Q: What does LDA give for Heusler Ni₂MnSn?
A: The bulk elastic modulus is 184 GPa.

Q: What does PET-OMat-S (machine-learned potential) give for GaScAl₂N₄ (R-3m)?
A: The bulk elastic modulus is 219 GPa.

Q: What does LDA give for Cs₂RbTaO₈ (I-42m)?
A: The bulk elastic modulus is 40 GPa.

Experimentally, GaAs (phase not stated) has a bulk modulus of 76.9 GPa (77 K).
Task: estimate the r²SCAN result for wurtzite GaAs (P63mc).
Answer: bulk elastic modulus 72 GPa

Task: estimate the PET-MAD-S 1.6 (machine-learned potential) result for WHfO4 (P21/c).
Answer: bulk elastic modulus 257 GPa

Task: estimate the SevenNet-0 (machine-learned potential) result for Zn₂GaAl₃O₈ (R-3m).
Answer: bulk elastic modulus 182 GPa

Task: estimate the PET-OMat-S (machine-learned potential) result for delafossite AgInO₂ (R-3m).
Answer: bulk elastic modulus 106 GPa

Q: What does PET-OMAD-S (machine-learned potential) give for SnSc2Te4 (I-4m2)?
A: The bulk elastic modulus is 47 GPa.

Task: estimate the SevenNet-l3i5 (machine-learned potential) result for RuNi₂Si₆ (I4/mmm).
Answer: bulk elastic modulus 172 GPa

Task: estimate the PBEsol result for Pb₂CGe (P3m1).
Answer: bulk elastic modulus 57 GPa

When Pd (Fm-3m) is measured, the bulk modulus is 187 GPa (fcc, 298 K, annealed).
Q: What does PBE give for fcc Pd?
A: The bulk elastic modulus is 169 GPa.

Task: estimate the MACE-MPA-0 (machine-learned potential) result for MgZnSn₂O₆ (R3).
Answer: bulk elastic modulus 147 GPa

Task: estimate the MACE-MPA-0 (machine-learned potential) result for Hf₃AlC₂ MAX phase (P6₃/mmc).
Answer: bulk elastic modulus 176 GPa

Task: estimate the PBE result for CaTa₂O₆ (Fm-3m).
Answer: bulk elastic modulus 203 GPa

Q: What does PBEsol give for NiLiF₃ (Pm-3m) (remark: doubtful)?
A: The bulk elastic modulus is 98 GPa.

Q: What does PET-OMAD-S (machine-learned potential) give for HfMoCN (P3m1)?
A: The bulk elastic modulus is 276 GPa.

As measured, GaP (F-43m) has a bulk modulus of 88.7 GPa.
Q: What does PBE give for wurtzite GaP (P6₃mc)?
A: The bulk elastic modulus is 76 GPa.

Q: What does PET-MAD-S 1.6 (machine-learned potential) give for Ge2SnN4 (P21/m)?
A: The bulk elastic modulus is 161 GPa.

Task: estimate the PBE+U result for NiHgF₃ (Pm-3m).
Answer: bulk elastic modulus 83 GPa

Task: estimate the MACE-MPA-0 (machine-learned potential) result for MgCo₃O₄ (P3m1) (remark: not the ground state).
Answer: bulk elastic modulus 140 GPa

Experimentally, H2NiO2 (P-3m1) has a bulk modulus of 88 GPa.
Q: What does r2SCAN+rVV10 give for H2NiO2 (P-3m1) (started as C2/m)?
A: The bulk elastic modulus is 78 GPa.

Q: What does PBEsol give for GaAlSb2 (P-4m2)?
A: The bulk elastic modulus is 53 GPa.

Task: estimate the PBE result for MgSnN₂ (R3m).
Answer: bulk elastic modulus 114 GPa

Task: estimate the MACE-MPA-0 (machine-learned potential) result for HgGaS₂Cl (P2/m).
Answer: bulk elastic modulus 42 GPa

Task: estimate the MACE-MPA-0 (machine-learned potential) result for Ca₄BiSbO (I4mm).
Answer: bulk elastic modulus 44 GPa

Task: estimate the PET-OMat-S (machine-learned potential) result for Hf₄CN₂ (Cmme).
Answer: bulk elastic modulus 213 GPa

Experimentally, PbHfO3 (orthorhombic perovskite, Pbam) has a bulk modulus of 142 GPa.
Q: What does LDA give for cubic PbHfO₃?
A: The bulk elastic modulus is 189 GPa.

Task: estimate the PBEsol result for Ga₂NP (P-4m2).
Answer: bulk elastic modulus 118 GPa

Q: What does GFN1-xTB (tight binding) give for WZrS₃Se (P3m1) (remark: doubtful: it relaxed to a cell whose proportions differ from the given one's by over 8%)?
A: The bulk elastic modulus is 55 GPa.

Task: estimate the PBEsol result for Sn₅C₃ (P-43m).
Answer: bulk elastic modulus 90 GPa

Measurements on Au (Fm-3m) find a bulk modulus of 173.2 GPa (fcc, 293 K).
Q: What does PBE give for Au (Fm-3m)?
A: The bulk elastic modulus is 140 GPa.

Q: What does PET-MAD-S 1.6 (machine-learned potential) give for AgAlTe₂O₈ (P2/c)?
A: The bulk elastic modulus is 121 GPa.